First-principles data

1. Au3MnMg2Sb3 [Imm2]: DFT-r2SCAN highest magnetic moment on any atom 4.37 μB, μ0M 0.00 T, absolute spin polarisation at the Fermi level 0.00 %, energetic preference for ferromagnetism over the lowest-lying alternative ordering -10 meV per magnetic atom
2. ZnNi7 [Fm-3m]: DFT-r2SCAN highest magnetic moment on any atom 0.82 μB, μ0M 0.59 T, absolute spin polarisation at the Fermi level 64 %, energetic preference for ferromagnetism over the lowest-lying alternative ordering 46 meV per magnetic atom
3. Np3La2O8Se [P-3m1]: r²SCAN+U (remark: the magnetic order is undecided) highest magnetic moment on any atom 2.66 μB, μ0M 0.47 T, energetic preference for ferromagnetism over the lowest-lying alternative ordering 0.0 meV per magnetic atom
4. Fe7O12 [R3]: DFT-r2SCAN highest magnetic moment on any atom 3.69 μB, μ0M 0.00 T, absolute spin polarisation at the Fermi level 0.00 %, energetic preference for ferromagnetism over the lowest-lying alternative ordering -305 meV per magnetic atom
5. Co2Al3 [I4/mmm]: DFT-r2SCAN (remark: the magnetic order is undecided) highest magnetic moment on any atom 0.85 μB, μ0M 0.00 T, absolute spin polarisation at the Fermi level 0.00 %, energetic preference for ferromagnetism over the lowest-lying alternative ordering 0.0 meV per magnetic atom
6. Fe3Sb [Pm-3n]: DFT-r2SCAN highest magnetic moment on any atom 2.74 μB, μ0M 1.64 T, absolute spin polarisation at the Fermi level 56 %, energetic preference for ferromagnetism over the lowest-lying alternative ordering 100 meV per magnetic atom
7. GaFeN2 [I-42d]: r²SCAN+rVV10 highest magnetic moment on any atom 3.36 μB, μ0M 0.00 T, energetic preference for ferromagnetism over the lowest-lying alternative ordering -565 meV per magnetic atom
8. MoMn2Ge [I4/mmm]: r²SCAN+rVV10 highest magnetic moment on any atom 3.40 μB, μ0M 0.00 T, absolute spin polarisation at the Fermi level 0.00 %, energetic preference for ferromagnetism over the lowest-lying alternative ordering -105 meV per magnetic atom
9. β-manganese dioxide: DFT-r2SCAN highest magnetic moment on any atom 2.39 μB, μ0M 0.00 T, energetic preference for ferromagnetism over the lowest-lying alternative ordering -59 meV per magnetic atom [experimental value: ordered moment 2.34 μB (for Mn)]
10. Al3Ru2ReGe2 [P-4n2]: DFT-r2SCAN (remark: the magnetic order is undecided) highest magnetic moment on any atom 0.29 μB, μ0M 0.08 T, absolute spin polarisation at the Fermi level 18 %, energetic preference for ferromagnetism over the lowest-lying alternative ordering 0.0 meV per magnetic atom
11. FeNbO4 [C2/m]: r²SCAN+U highest magnetic moment on any atom 3.93 μB, μ0M 0.00 T, energetic preference for ferromagnetism over the lowest-lying alternative ordering -85.7 meV per magnetic atom
12. RuYO4 [P2_1/c]: DFT-r2SCAN highest magnetic moment on any atom 1.37 μB, μ0M 0.00 T, energetic preference for ferromagnetism over the lowest-lying alternative ordering -152 meV per magnetic atom